GFN1-xTB (tight binding) gives SiGe5C6 (space group P31m) a hole mass (harmonic mean over directions) of 0.686 m_e, a shear modulus (Hill average) of 113.6 GPa, a Young's modulus (Hill average) of 278.1 GPa, a highest zone-centre vibration of the computed cell of 715.8 cm⁻¹, an energy of mixing from SiC and GeC in the P63mc structure of -43.52 meV/atom and a Poisson's ratio (Hill average) of 0.224.

PBEsol predicts that the W2Ga5(1 0 0) surface (space group P4/mbm) (4.5 Å thick film) has a surface energy of 1.57 J/m2.

HSEsol gives the PbSnSeTe(11-20) surface (space group R3m) (6.6 Å thick film) a calculated smallest direct gap of 0.902 eV.

PBEsol gives gold incorporated on the magnesium sublattice (AuMg) in Ca2Mg3In (space group R-3m) (site fraction 1/12) a substitution energy of -1.12 eV.

r2SCAN predicts that a neutral H interstitial in Cs2AgBiF6 (space group Fm-3m) (30-atom cell) has a largest shift of a host atom of 2.158 Å.

LDA gives neutral interstitial hydrogen (H_i) in ordered Ga0.6Al0.4P0.8As0.2 (space group Cm) (relative to the pure elements, supercell of 30 atoms) (remark: doubtful: it includes the strain energy of another functional's geometry) a defect formation energy of 1.52 eV.

PET-OMat-S (machine-learned potential) predicts that the Mo2N(10-11) surface (space group R-3m) (4.9 Å thick film) has a surface energy of 1.96 J/m2.

optB88-vdW predicts that a neutral missing tantalum atom (VTa) (site 3 of 3) in ordered Ta0.75Nb0.25S2 (space group Pmm2) (24-atom simulation cell) (remark: doubtful) has a density of states within about 0.4 eV of the Fermi level of 0.610 states/eV per atom.

mBJ gives magnesium incorporated on the lithium sublattice (MgLi) in LiCaP (space group P31m) (site fraction 1/9) (remark: doubtful) a net spin moment of the cell of 0.247 μB and a largest spin moment on one atom of 0.013 μB.

HSE06 predicts that a two-dimensional (2D) nanosheet of Bi2Te2Se has a calculated band gap of 1.49 eV.

r2SCAN+rVV10 gives a two-dimensional (2D) nanosheet of alpha-MoO3 (1-layer-thick film) a calculated band gap of 2.12 eV. In the lab, bulk MoO3 (orthorhombic alpha-MoO3, Pnma) shows a band gap of 3.2 eV.

LDA predicts that the (10-10) surface of ScInN2 (space group R-3m) (3.8 Å film) has a calculated band gap of 0.51 eV.

PBE predicts that the Ni3In2Sb2(0 0 1) surface (space group C2/m) (15.4 Å thick film) has a mean distance to the nearest neighbour of 2.588 Å, a distance between the film's outermost nuclei of 13.59 Å and a shortest distance between two atoms of 2.499 Å.

PBE predicts that carbon incorporated on the nitrogen sublattice (CN) (site 3 of 8) in GeSi2N4 (space group Pm) (with 12.5% carbon) has a lattice constant a of 7.935 Å, a lattice constant b of 3.025 Å, a lattice constant c of 7.846 Å, a mean distance from the doped site to its 3 nearest neighbours of 1.830 Å and a change in volume per atom of 2.695 %.

revPBE+D3(BJ) gives antimony incorporated on the germanium sublattice (SbGe) in ordered Ge0.5Si0.5O2 (space group P-42_1m) (site fraction 1/4) a substitution energy of 3.76 eV.

PBE gives the AgCuAu2Sn2(1 0 0) surface (space group Immm) (6.1 Å thick film) a density of states within about 0.2 eV of the Fermi level of 0.326 states/eV per atom.